Crystal & Space group & Case & measured & Theory & Remark & Volume [Å3/atom] \\
\hline
RbNa$_{2}$Bi & #59 & - & - & r²SCAN & - & 38 \\
PtAgCu$_{2}$ & #10 & - & - & LDA & - & 13 \\
Ti4AuC2As & P-6m2 & +1.5% uniaxial strain along [11-20] & - & PET-OMat-S (machine-learned potential) & - & 14 \\
ReTe$_{2}$ & #194 & - & - & rev-vdW-DF2 & - & 26 \\
Ag$_{3}$TlZrS$_{4}$ & #215 & +1% isotropic strain within the (001) plane & - & GGA-PBEsol & - & 26 \\
SiO$_{2}$ & #12 & - & volume = 20.74 Å³/atom (diffraction) & r²SCAN+rVV10 & - & 19 \\
ErOF & #67 & - & - & PBEsol+U & - & 11 \\
ordered Cu$_{3}$Sn$_{0.5}$Ge$_{0.5}$ & #123 & - & - & r²SCAN+rVV10 & - & 13 \\
CoPt & Pmma & at 20 GPa & CoPt (P4/mmm) at ambient pressure: volume = 13.34 Å³/atom (diffraction) & GGA-PBEsol & - & 12 \\
2H-ScCuO$_{2}$ & #194 & - & volume = 12.78 Å³/atom (11 K, diffraction) & HSE & - & 13 \\
ZnAl$_{4}$Sb$_{4}$S & #160 & - & - & GGA-PBEsol & - & 27 \\
Au$_{4}$AgCuAl$_{2}$ & #166 & - & - & GGA-PBEsol & - & 16 \\
BaCaSeTe & R3m & - & - & r²SCAN & - & 35 \\
Ni$_{7}$Ge & #187 & - & - & HISS & doubtful: the cell isn't fully relaxed & 12 \\
Al$_{4}$SiO$_{8}$ & #12 & -1.2% isotropic strain within the (001) plane & - & rigid-ion Morse (force field) & - & 9 \\
Nb$_{2}$MoO$_{8}$ & #35 & - & - & PET-MAD-S 1.6 (machine-learned potential) & - & 14 \\
B2Al5As4Sb3 & R3m & - & - & PET-OMat-S (machine-learned potential) & - & 23 \\
TaNiB & #63 & - & - & MACE-MPA-0 (machine-learned potential) & - & 11 \\
GeSi$_{5}$ & #164 & - & - & LDA & - & 20 \\
Sb$_{2}$S$_{3}$ & #70 & - & Sb2S3 (Pnma): volume = 24.41 Å³/atom (diffraction) & MACE-MPA-0 (machine-learned potential) & - & 29 \\
RuCuO$_{3}$ & #148 & - & - & optPBE-vdW & - & 11 \\
SrSnO$_{3}$ & #74 & - & SrSnO3 (Pnma): volume = 13.13 Å³/atom (diffraction) & GGA-PBEsol & - & 13 \\
Co7Pt & Fm-3m & +2% biaxial strain in the (001) plane & - & GGA-PBEsol & - & 11 \\
Sb$_{4}$Te$_{3}$ & #166 & - & - & r²SCAN & - & 33 \\
antiperovskite Sc$_{3}$InN & #221 & +1.5% uniaxial strain parallel to [001] & unstrained Sc3InN (Pm-3m): volume = 17.60 Å³/atom (diffraction) & MACE-MPA-0 (machine-learned potential) & - & 18 \\
YHfGe & I4/mmm & - & - & GGA-PBEsol & - & 22 \\
ordered Cd$_{0.25}$Mg$_{0.75}$Se & #121 & - & - & MACE-MPA-0 (machine-learned potential) & - & 28 \\
ordered Cd$_{0.6}$Hg$_{0.4}$Se$_{0.8}$Te$_{0.2}$ & #160 & - & - & HISS+SOC & - & 30 \\
C6H2F4O2 & P21/c & - & - & MACE-MPA-0+D3(BJ) (machine-learned potential) & doubtful: it relaxed to a cell whose proportions differ from the given one's by over 8% & 11 \\
CoAu$_{2}$CuIn & #156 & - & - & MACE-MPA-0 (machine-learned potential) & - & 18 \\
MnCo$_{8}$ & #139 & - & - & SevenNet-l3i5 (machine-learned potential) & - & 11 \\
MgLa2SnO6 & R-3 & - & - & r²SCAN & - & 13 \\